In2AlP2As (P3m1) (-3% biaxial strain in the (0001) plane) was studied in r²SCAN, where its hole mass (harmonic mean over directions) equals 0.217 m_e.
A sheet of GaP was studied in PET-OMat-S (machine-learned potential), where its lowest optical phonon at the zone centre (negative if imaginary) equals -84.95 cm⁻¹.
Measurements on MgSiO3 (R-3) find a highest zone-centre phonon of 802 cm⁻¹ (powder, 293 K, Raman spectroscopy). Within MACE-MPA-0 (machine-learned potential), MgSiO3 (R3c) (remark: without LO-TO splitting) is found to have a highest zone-center phonon of 823 cm-1.
MgO (Fm-3m) (+4.5% biaxial strain in the (111) plane, other dimensions held) was studied in PBEsol, where its mean distance to the nearest neighbour equals 2.168 Å, its shortest distance from O to its first shell of neighbours equals 2.168 Å and its longest distance from O to its first shell of neighbours equals 2.168 Å.